Calculated properties

According to MACE-MPA-0 (machine-learned potential), ordered PbS0.5Se0.5 [No. 31] has a bulk modulus of 39 GPa.
According to LDA, the (001) surface of gamma-SnF2 [P41212] (8.2 Å film) (remark: doubtful: it includes the strain energy of another functional's geometry) has a surface energy γ of 0.19 J/m^2.
At the r²SCAN level, neutral antisite Al on the Ga sublattice (Al_Ga) (site 2 of 4) in Ga4AlPAs4 [No. 8] (30-atom cell, from the pure elements) (remark: doubtful: it includes the strain energy of another functional's geometry) shows an E_form of -0.36 eV.
According to vdW-DF, the (11-20) face of AlBN2 [No. 156] (7.2 Å film) has an ionization energy of 5.06 eV.
At the GGA-PBE level, a substitutional La impurity at the Cd site (La_Cd) in ordered Cd0.25Zn0.75O [No. 115] (1 in 4) shows a lattice parameter along the a axis of 3.388 Å, a unit-cell edge length c of 9.580 Å, an average nearest-neighbor distance at the 4-coordinate dopant site of 2.285 Å and a relative change in mean atomic volume of 2.355 %.
At the PBE+D3(BJ) level, Hf3ZrS6Se2 [No. 8] shows a lattice parameter along the a axis of 24.22 Å, a cell length b of 3.640 Å and a unit-cell edge length c of 6.290 Å.
According to MACE-MPA-0 (machine-learned potential), ZrHfTi2N4 [No. 12] has a volume per atom of 10.8 Å3/atom.
At the GGA-PBEsol level, a substitutional Ti impurity at the Sc site (Ti_Sc) (site 1 of 2) in Sc2PbSnO6 [No. 146] (1 in 6) shows a M_tot per cell of 1 Bohr magnetons.
According to GGA-PBEsol, a free-standing 2D crystal of GeBiSbTe4 (remark: doubtful) has an ionization energy of 4.58 eV.
At the rigid-ion Morse (force field) level, BaSrZrTiO6 [No. 82] (remark: doubtful) shows a volume per atom of 13.4 Å3/atom.
According to PBE0@PBE, a free-standing 2D crystal of LiSbO2 [No. 99] (2 layers) (remark: doubtful) has an electron affinity (EA) of 2.79 eV.
At the GGA-PBE level, the (100) surface of LaMnSi [P4/nmm] (8.0 Å film) shows a D(E) averaged from about 0.2 eV below to about 0.2 eV above EF of 1.051 states/eV per atom, a degree of spin polarisation around EF of -15.78 % and a largest on-site spin moment of 2.138 Bohr magnetons.
At the GGA-PBE level, a neutral In vacancy in ScInAl2O6 [R3] (40-atom cell) shows a calculated largest Eg near the Fermi energy of 3.414 eV and a calculated HOMO-LUMO gap of 0.000 eV.
According to PBE0, the (010) face of cotunnite-type BaH2 (8.2 Å film) has a calculated band gap of 4.06 eV.
According to PW91, the (100) face of CaGa [No. 63] (5.9 Å film) (remark: doubtful: it includes the strain energy of another functional's geometry) has a surface energy γ of 0.82 J/m^2.
According to PET-OMat-S (machine-learned potential), Sc2AlAs3 [Immm] has a volume per atom of 20.2 Å3/atom.
According to GGA-PBEsol, the (001) surface of NiIrGe [P4/nmm] (6.1 Å film) has a mean nearest-neighbour (NN) spacing of 2.535 Å, a film thickness measured between the outermost atomic centers of 3.733 Å and a shortest interatomic distance d_min of 2.535 Å.
According to GGA-PBE, neutral H at an interstitial site (H_i) in Cd4Zn2S5Se [No. 1] (24-atom cell, from the pure elements) has an E_form of 1.83 eV.
At the PBEsol+D3 level, a neutral vacancy on the Sb sublattice (V_Sb) (next to 3 Al and 1 Ga) in Ga2AlPSb2 [No. 156] (24-atom cell) shows a D(E) averaged from about 0.4 eV below to about 0.4 eV above EF of 0.144 states/eV per atom.
According to GGA-PBEsol, Se substituting for I in a sheet of ZnI2 (1 in 24) has a M_tot per cell of 1 Bohr magnetons and a largest on-site spin moment of 0.354 Bohr magnetons.
At the GGA-PBE level, a neutral vacancy on the Si sublattice (V_Si) in ordered Sn0.5Si0.5O2 [No. 141] (36-atom cell) shows a M_tot per cell of 4 Bohr magnetons and a largest on-site spin moment of 0.696 Bohr magnetons.
According to GGA-PBE, a free-standing 2D crystal of Nb2CS2 [No. 166] (3 layers) has a D(E) averaged from about 0.2 eV below to about 0.2 eV above EF of 0.303 states/eV per atom.
At the LDA level, a free-standing 2D crystal of MnBi2Se2Te2 [No. 160] (1 layer) (remark: doubtful) shows an electron affinity (EA) of 4.70 eV.
According to HSE06@PBE, a free-standing 2D crystal of 3R-MoTe2 (2 layers) (remark: doubtful) has an electron affinity (EA) of 3.41 eV. As measured, MoTe2 (P63/mmc) has an electron affinity of 4.14 eV (film, 5.6 nm, UPS valence edge combined with the Tauc gap).